As measured, Cs (Im-3m) has a volume of 110.45 Å³/atom (5 K, diffraction).
Q: What does BLYP give for bcc caesium?
A: The V/N is 124 A^3/atom.